First-principles data

calcium-ferrite-type CaGa2O4 (Pnma)
functional: hybrid DFT (HSE06)
computed direct gap E_g^dir: 5.13 eV

orthorhombic CsYCdSe3 (Cmcm), (010)-oriented surface
functional: band alignment in G0W0 (on r2SCAN's bands)
IP (G0W0): 4.29 eV
G0W0 electron affinity: 0.55 eV

orthorhombic Ni5Si2 (Cccm), B(i) center
functional: DFT-PBEsol
binding energy for single-B insertion: 0.22 eV
lattice volume expansion due to a single boron interstitial: 5.9 Å³
ΔM_tot of the cell on adding one B atom: 0.00 μ_B

tetragonal Mn4Fe3Al (P4mm), (110)-oriented surface
functional: DFT (r2SCAN)
work function: 4.54 eV

312 MAX phase Ti3GeC2
functional: r2SCAN+rVV10
ρ_calc: 5.45 g/cm^3
E_compound − E_competing phases: -9 meV/atom
atomisation energy per atom: 6.69 eV/atom
total density of states (TDOS) at E_F: 0.32 per eV per atom
experiment: density = 5.55 g/cm³

tetragonal MgPd5Ag2 (I4/mmm)
functional: DFT (r2SCAN)
cell volume per atom: 15.6 Å3/atom

orthorhombic BeB2C2 (Pmmn), (010)-oriented surface
functional: r2SCAN+rVV10
specific surface energy: 1.24 J/m^2

beta-GaS
functional: G₀W₀@r2SCAN
computed G₀W₀ gap: 2.76 eV
experiment: band gap = 2.59 eV (beta polytype, hexagonal, 77 K)

Mg5Rh2 (P63/mmc)
functional: revTPSS
computed E_g: 0.00 eV

orthorhombic Zr3CoP2 (Pnma)
functional: DFT (r2SCAN)
cell volume per atom: 16.7 Å3/atom

monoclinic PbGeS2 (P21/c)
functional: DFT (r2SCAN)
compression modulus: 26 GPa

LiPdCd3 (Cmcm)
functional: DFT (r2SCAN)
elastic shear modulus: 21 GPa
modulus of elasticity in tension: 58 GPa

hexagonal Sc3Hf2Sb3 (P63/mcm)
functional: r2SCAN+rVV10
E_form: -0.84 eV/atom

orthorhombic Ti3ZnN (Cmcm), (010)-oriented surface
functional: DFT (r2SCAN)
ΔE_ads of undissociated H2O at the r²SCAN level: -1.00 eV

naldrettite (Pd2Sb)
functional: DFT (LDA)
E_form: -0.46 eV/atom

tetragonal TaW7 (P4/mmm), (112)-oriented surface
functional: DFT (r2SCAN)
work function: 4.80 eV

rhombohedral Pd3Te4 (R-3m)
functional: vdW-DF-cx
ρ_calc: 8.58 g/cm^3
E_compound − E_competing phases: 27 meV/atom
total density of states (TDOS) at E_F: 0.40 per eV per atom

Lu2W3O12 (Pbcn), compare: mixture
functional: DFT-PBEsol
DFT energy gap at the PBEsol level: 4.57 eV

TiNb2O6 (P321)
functional: hybrid DFT (HSE06)
computed E_g: 0.13 eV

hexagonal ScMoB4 (P6/mmm), (10-12)-oriented surface, slab: large
functional: RPBE
energy of hydrogen adsorption with the revised Perdew–Burke–Ernzerhof (RPBE) functional: -0.89 eV
energy of sulfur adsorption with the revised Perdew–Burke–Ernzerhof (RPBE) functional: -2.11 eV
RPBE adsorption energy difference E_ads(H) − E_ads(S): 1.22 eV

ZrIn (P4/mmm), (211) surface
functional: DFT (r2SCAN)
specific surface energy: 1.47 J/m^2

monoclinic SiSeS (P21/c), Al(i) center
functional: the study of a defect (r2SCAN+rVV10, against HSE06's band edges)
defect formation energy (DFE) with E_F at the center of the band gap, under defect-favoring growth conditions: 2.69 eV
ΔE_f of the interstitial (E_F at mid-gap, μ of the pure element): 1.23 eV

spinel Ni3O4
functional: DFT (r2SCAN)
net spin moment: 0.00 μB per atom

monoclinic HgAu2SnTe2Se2 (C2)
functional: HSEsol
E_form: -0.16 eV/atom

monoclinic Cu2HgSiSeS3 (Cm)
functional: the study of doping limits (r2SCAN, against HSE06's band edges)
E_C − E_F at the n-type doping limit: 0.63 eV
p-type dopability limit above the valence band edge: 0.06 eV

rhombohedral SrHf(BO3)2 (R-3)
functional: G₀W₀@r2SCAN (with r2SCAN's spin-orbit coupling added)
computed lowest direct G₀W₀ quasiparticle gap including SOC: 8.26 eV
computed difference between the direct and fundamental band gaps (G0W0+SOC): 0.10 eV

orthorhombic GdMg2Co (Cmcm)
functional: DFT (r2SCAN)
elastic shear modulus: 22 GPa
modulus of elasticity in tension: 58 GPa

monoclinic TiNb6Mo3 (P21/m)
functional: DFT (r2SCAN)
ρ_calc: 8.70 g/cm^3
atomisation energy per atom: 6.08 eV/atom
total density of states (TDOS) at E_F: 1.072 per eV per atom

orthorhombic ordered CdTe0.25S0.75 (Pmm2)
functional: HSE06+D3
net spin moment: 0.00 μB per atom

cubic Fe3Pd13 (Im-3m)
functional: DFT (r2SCAN)
net spin moment: 0.89 μB per atom

tetragonal ordered AlSb0.5As0.5 (I-42d), Zn(Al) center
functional: the study of a defect (r2SCAN+rVV10, against HSE06's band edges)
defect formation energy (DFE) with E_F at the center of the band gap, under defect-favoring growth conditions: 0.15 eV

tetragonal V5GeSi2 (I4/mcm), (310)-oriented surface
functional: DFT (r2SCAN)
specific surface energy: 2.44 J/m^2